At the DFT-PBEsol level, MnV3Zn2O8 [R-3m] (under biaxial strain of -0.75% in the (0001) plane) shows a unit-cell edge length a of 5.778 Å, a unit-cell edge length c of 14.97 Å, a mass per unit volume of 5.370 g/cc, a mean nearest-neighbour distance of 1.964 Å, a minimum first-shell coordination distance d_min of V of 1.994 Å and a maximum first-shell bond length around vanadium of 2.004 Å.

According to DFT-PBEsol, IrU [P21/c] (uniaxially strained by +3% along [010]) has a unit-cell edge length a of 5.532 Å, a b-axis lattice constant of 10.55 Å, a unit-cell edge length c of 5.478 Å, a mass per unit volume of 18.10 g/cc, a mean nearest-neighbour distance of 2.751 Å and a minimum first-shell coordination distance d_min of U of 2.741 Å. In experiments on IrU (P21/c), b = 10.59 Å (on the paper's own axes).

According to DFT-r2SCAN, TaNb2Si2 [P4/mbm] (-0.8% biaxial strain in the (110) plane) has a unit-cell edge length a of 6.699 Å, a unit-cell edge length c of 3.475 Å, a mass per unit volume of 9.009 g/cc, a mean nearest-neighbour distance of 2.522 Å, a minimum first-shell coordination distance d_min of Si of 2.399 Å and a maximum first-shell bond length around silicon of 2.674 Å.

At the DFT-r2SCAN level, Al2MoTi3 [P4/mmm] (at p = 2 GPa) shows a unit-cell edge length a of 3.212 Å, a unit-cell edge length c of 9.219 Å, a mass per unit volume of 5.125 g/cc, a mean nearest-neighbour distance of 2.727 Å, a minimum first-shell coordination distance d_min of Mo of 2.688 Å and a maximum first-shell bond length around molybdenum of 3.212 Å.

According to DFT-r2SCAN, LaZnSi2 [P21/m] (+1.5% uniaxial strain along [100]) has a unit-cell edge length a of 4.509 Å, a b-axis lattice constant of 4.265 Å, a unit-cell edge length c of 8.674 Å, a mass per unit volume of 5.370 g/cc, a mean nearest-neighbour distance of 2.620 Å and a minimum first-shell coordination distance d_min of Zn of 2.415 Å.

At the DFT-PBEsol level, Al6Ag6WMoTi2 [Fmmm] (uniaxially strained by -2.4% along [010]) shows a unit-cell edge length a of 7.991 Å, a b-axis lattice constant of 8.014 Å, a unit-cell edge length c of 15.78 Å, a mass per unit volume of 7.786 g/cc, a mean nearest-neighbour distance of 2.754 Å and a minimum first-shell coordination distance d_min of Al of 2.721 Å.

According to DFT-r2SCAN, Ti (titanium) [Fm-3m] has a unit-cell edge length a of 4.111 Å, a mass per unit volume of 4.577 g/cc and a mean nearest-neighbour distance of 2.907 Å. In experiments on Ti (fcc, Fm-3m), a = 4.02 Å (film, nanostructure, nanocrystalline, initial growth stage, ion-beam sputtered). In experiments on Ti (α, hexagonal close-packed, P63/mmc), the density is 4.51 g/cm³ (298 K).

According to r2SCAN+D3(BJ), TaSe2 (tantalum(IV) selenide) [R-3m] (under biaxial strain of -1.6% in the (0001) plane) has a unit-cell edge length a of 3.426 Å, a unit-cell edge length c of 19.35 Å, a mass per unit volume of 8.584 g/cc, a mean nearest-neighbour distance of 2.583 Å, a minimum first-shell coordination distance d_min of Se of 2.583 Å and a maximum first-shell bond length around selenium of 2.583 Å. In the lab, unstrained TaSe2 (CdCl2 type, R-3m) shows a = 3.446, c = 19.101 Å (X-ray powder diffraction) and a density of 8.593 g/cm³ (powder, X-ray density).

At the DFT-r2SCAN level, Ca2RuCoSn4 [Amm2] (+1% biaxial strain in the (001) plane) shows a unit-cell edge length a of 7.498 Å, a b-axis lattice constant of 4.312 Å, a unit-cell edge length c of 10.88 Å, a mass per unit volume of 6.754 g/cc, a mean nearest-neighbour distance of 2.761 Å and a minimum first-shell coordination distance d_min of Ru of 2.737 Å.

At the DFT-PBEsol level, Ni6PdPt2Fe3 [Pmm2] (at p = 5 GPa) shows a unit-cell edge length a of 3.589 Å, a b-axis lattice constant of 3.623 Å, a unit-cell edge length c of 10.75 Å, a mass per unit volume of 12.08 g/cc, a mean nearest-neighbour distance of 2.498 Å and a minimum first-shell coordination distance d_min of Pt of 2.535 Å.

According to DFT-r2SCAN, body-centered cubic elemental tin has a unit-cell edge length a of 3.777 Å, a mass per unit volume of 7.319 g/cc and a mean nearest-neighbour distance of 3.271 Å. Experiment gives Sn (white tin, I41/amd) a density of 7.29 g/cm³ (288 K).

According to DFT-r2SCAN, Ag2NiAu [P4/mmm] (at 4.5 GPa) has a unit-cell edge length a of 2.805 Å, a unit-cell edge length c of 7.670 Å, a mass per unit volume of 12.97 g/cc, a mean nearest-neighbour distance of 2.673 Å, a minimum first-shell coordination distance d_min of Ag of 2.629 Å and a maximum first-shell bond length around silver of 2.895 Å.

At the DFT-PBEsol level, In2Se (diindium selenide) [C2/m] (under biaxial strain of -1.2% in the (100) plane) shows a unit-cell edge length a of 11.95 Å, a b-axis lattice constant of 4.296 Å, a unit-cell edge length c of 7.865 Å, a mass per unit volume of 6.547 g/cc, a mean nearest-neighbour distance of 2.814 Å and a minimum first-shell coordination distance d_min of Se of 2.776 Å. In experiments on unstrained In2Se (phase not stated), the density is 6.17 g/cm³.

According to DFT-r2SCAN, Ga4P2AsSb [P3m1] (under biaxial strain of -1.5% in the (0001) plane) has a unit-cell edge length a of 3.939 Å, a unit-cell edge length c of 13.29 Å, a mass per unit volume of 4.997 g/cc, a mean nearest-neighbour distance of 2.400 Å, a minimum first-shell coordination distance d_min of P of 2.351 Å and a maximum first-shell bond length around phosphorus of 2.396 Å.

At the DFT-r2SCAN level, NiBa2P2 [I4/mmm] (at p = 2 GPa) shows a unit-cell edge length a of 4.558 Å, a unit-cell edge length c of 14.56 Å, a mass per unit volume of 4.342 g/cc, a mean nearest-neighbour distance of 2.527 Å, a minimum first-shell coordination distance d_min of P of 2.093 Å and a maximum first-shell bond length around phosphorus of 2.093 Å.

According to DFT-r2SCAN, Ni5CrC2N2 [Cm] (at p = 1.5 GPa) has a unit-cell edge length a of 9.535 Å, a b-axis lattice constant of 2.707 Å, a unit-cell edge length c of 6.725 Å, a mass per unit volume of 7.631 g/cc, a mean nearest-neighbour distance of 1.932 Å and a minimum first-shell coordination distance d_min of N of 1.899 Å.

At the DFT-r2SCAN level, Zn2HgCdTe4 [Cm] (under biaxial strain of -1% in the (001) plane) shows a unit-cell edge length a of 14.79 Å, a b-axis lattice constant of 4.432 Å, a unit-cell edge length c of 7.813 Å, a mass per unit volume of 6.272 g/cc, a mean nearest-neighbour distance of 2.688 Å and a minimum first-shell coordination distance d_min of Cd of 2.789 Å.

At the DFT-r2SCAN level, W3VTa2 [P4/mmm] shows a unit-cell edge length a of 3.180 Å, a unit-cell edge length c of 9.521 Å, a mass per unit volume of 16.64 g/cc and a mean nearest-neighbour distance of 2.735 Å.

According to DFT-r2SCAN, Ba3Ge2Si2 [Immm] (under biaxial strain of +0.75% in the (001) plane) has a unit-cell edge length a of 4.223 Å, a b-axis lattice constant of 5.131 Å, a unit-cell edge length c of 19.18 Å, a mass per unit volume of 4.902 g/cc, a mean nearest-neighbour distance of 2.891 Å and a minimum first-shell coordination distance d_min of Ge of 2.505 Å.

According to DFT-PBEsol, Mg3Cd2Zn3O8 [Cm] (at 12 GPa) has a unit-cell edge length a of 21.87 Å, a b-axis lattice constant of 3.227 Å, a unit-cell edge length c of 5.564 Å, a mass per unit volume of 5.439 g/cc and a mean nearest-neighbour distance of 1.943 Å.

According to DFT-PBEsol, ZnPt4Fe [P4/mmm] (under biaxial strain of -3% in the (001) plane) has a unit-cell edge length a of 2.663 Å, a unit-cell edge length c of 11.66 Å, a mass per unit volume of 18.11 g/cc, a mean nearest-neighbour distance of 2.643 Å, a minimum first-shell coordination distance d_min of Zn of 2.663 Å and a maximum first-shell bond length around zinc of 2.663 Å.

According to DFT-PBEsol, Cu2Ni3Co [P3m1] has a unit-cell edge length a of 2.466 Å, a unit-cell edge length c of 12.15 Å, a mass per unit volume of 9.397 g/cc and a mean nearest-neighbour distance of 2.449 Å.

At the DFT-r2SCAN level, Ag2BiAsSe4 [Imma] (at 1 GPa) shows a unit-cell edge length a of 7.934 Å, a b-axis lattice constant of 8.141 Å, a unit-cell edge length c of 11.34 Å, a mass per unit volume of 7.395 g/cc, a mean nearest-neighbour distance of 2.804 Å and a minimum first-shell coordination distance d_min of Ag of 2.770 Å.

According to r2SCAN+D3(BJ), Ga2SeS [R3m] (under biaxial strain of +1% in the (0001) plane) has a unit-cell edge length a of 3.704 Å, a unit-cell edge length c of 23.50 Å, a mass per unit volume of 4.469 g/cc, a mean nearest-neighbour distance of 2.401 Å, a minimum first-shell coordination distance d_min of S of 2.367 Å and a maximum first-shell bond length around sulfur of 2.367 Å.

According to DFT-PBEsol, MoWNb2 [Fm-3m] has a unit-cell edge length a of 6.399 Å, a mass per unit volume of 11.80 g/cc and a mean nearest-neighbour distance of 2.771 Å.

According to DFT-r2SCAN, CuSc2S [Cmcm] has a unit-cell edge length a of 3.652 Å, a b-axis lattice constant of 20.96 Å, a unit-cell edge length c of 3.726 Å, a mass per unit volume of 4.320 g/cc and a mean nearest-neighbour distance of 2.560 Å.

At the DFT-r2SCAN level, InSc3N2 [P63/mmc] shows a unit-cell edge length a of 3.244 Å, a unit-cell edge length c of 20.05 Å, a mass per unit volume of 5.047 g/cc and a mean nearest-neighbour distance of 2.372 Å.

At the DFT-PBEsol level, NiPtCo4Fe4 [Amm2] (at p = 10 GPa) shows a unit-cell edge length a of 3.484 Å, a b-axis lattice constant of 3.521 Å, a unit-cell edge length c of 17.49 Å, a mass per unit volume of 11.04 g/cc, a mean nearest-neighbour distance of 2.436 Å and a minimum first-shell coordination distance d_min of Fe of 2.409 Å.

According to DFT-r2SCAN, Sc2InN [R-3m] has a unit-cell edge length a of 3.274 Å, a unit-cell edge length c of 22.23 Å, a mass per unit volume of 5.279 g/cc and a mean nearest-neighbour distance of 2.465 Å.

According to DFT-r2SCAN, LiNbO3-type zinc metagermanate has a unit-cell edge length a of 5.026 Å, a unit-cell edge length c of 13.07 Å, a mass per unit volume of 6.483 g/cc, a mean nearest-neighbour distance of 1.897 Å, a minimum first-shell coordination distance d_min of O of 1.876 Å and a maximum first-shell bond length around oxygen of 1.978 Å.

According to DFT-r2SCAN, Pt4ScMgSi2 [Amm2] has a unit-cell edge length a of 7.005 Å, a b-axis lattice constant of 3.546 Å, a unit-cell edge length c of 10.12 Å, a mass per unit volume of 11.96 g/cc and a mean nearest-neighbour distance of 2.528 Å.

According to DFT-r2SCAN, In2Au2Sb [P3m1] has a unit-cell edge length a of 4.469 Å, a unit-cell edge length c of 7.089 Å, a mass per unit volume of 10.09 g/cc, a mean nearest-neighbour distance of 2.835 Å, a minimum first-shell coordination distance d_min of Au of 2.735 Å and a maximum first-shell bond length around gold of 2.958 Å.